GGA-PBE predicts that rutile ferrous fluoride (ε_[001] = +1%, uniaxial) (remark: without LO-TO splitting) has an ω_max(Γ) of 467 cm-1. Experimentally, unstrained FeF2 (P42/mnm) has a highest zone-centre phonon of 494 cm⁻¹ (Raman). GGA-PBEsol predicts that CrB-type strontium monosilicide (remark: without LO-TO splitting) has an ω_max(Γ) of 353 cm-1. vdW-DF-C09 gives tetragonal NiBr₂ (nickel dibromide) (P4₂/mnm) (cell parameters taken from CrBr₂) (remark: without LO-TO splitting) an ω_max(Γ) of 184 cm-1. r²SCAN gives tetragonal ordered Hf₀.₇₅Zr₀.₂₅O₂ (P4̄2m) (ε_[001] = -2%, uniaxial) (remark: without LO-TO splitting) an ω_max(Γ) of 727 cm-1. PW91 predicts that tetragonal NiAl₂ (I4/mmm) ([001]–[100] shear strain: +4.5%) (remark: without LO-TO splitting) has an ω_max(Γ) of 451 cm-1. GFN1-xTB (tight binding) predicts that orthorhombic ordered Ga₀.₇₅Al₀.₂₅As (Pmm2) ((100)-plane biaxial strain: +1%) (remark: without LO-TO splitting) has an ω_max(Γ) of 320 cm-1. PBE+D4 gives cubic CsLi₂Sb (Fm3̄m) (remark: without LO-TO splitting) an ω_max(Γ) of 191 cm-1. PBEsol+D3(BJ) gives orthorhombic ordered AlP₀.₂₅As₀.₇₅ (Amm2) (remark: without LO-TO splitting) an ω_max(Γ) of 415 cm-1. DFT-LDA gives orthorhombic Li₂AgSb (Cmcm) ((001)-plane biaxial strain: +1.6%) (remark: without LO-TO splitting) an ω_max(Γ) of 393 cm-1. PET-OMat-S (machine-learned potential) predicts that anti-Ruddlesden-Popper Ca4Sb2O (I4/mmm) (-3% biaxial strain in the (001) plane, other dimensions held) (remark: without LO-TO splitting) has an ω_max(Γ) of 398 cm-1. GGA-PBEsol predicts that cubic CuGa₅Se₈ (F4̄3m) (cell parameters taken from CuAl₅Se₈) (remark: without LO-TO splitting) has an ω_max(Γ) of 261 cm-1. PBE+D3(BJ) gives rhombohedral Bi₂Te₃ (bismuth(III) telluride) (R3̄m) (remark: without LO-TO splitting) an ω_max(Γ) of 141 cm-1. In the lab, it shows a highest zone-centre phonon of 138.7 cm⁻¹ (rhombohedral tetradymite-type, single crystal, 15 K, polarized Raman). SevenNet-0 (machine-learned potential) gives orthorhombic Sn₁₅C (Amm2) (remark: without LO-TO splitting) an ω_max(Γ) of 471 cm-1. r²SCAN predicts that trigonal ordered In₀.₅Al₀.₅Sb (P3m1) (cell parameters taken from GaAlSb₂) (remark: without LO-TO splitting) has an ω_max(Γ) of 343 cm-1. SevenNet-0 (machine-learned potential) gives tetragonal Al₂O₂Se (I4/mmm) (remark: without LO-TO splitting) an ω_max(Γ) of 713 cm-1. GGA-PBEsol gives rock-salt lanthanum monophosphide (Fm3̄m) ((001)-plane biaxial strain: +2.4%) (remark: without LO-TO splitting) an ω_max(Γ) of 195 cm-1.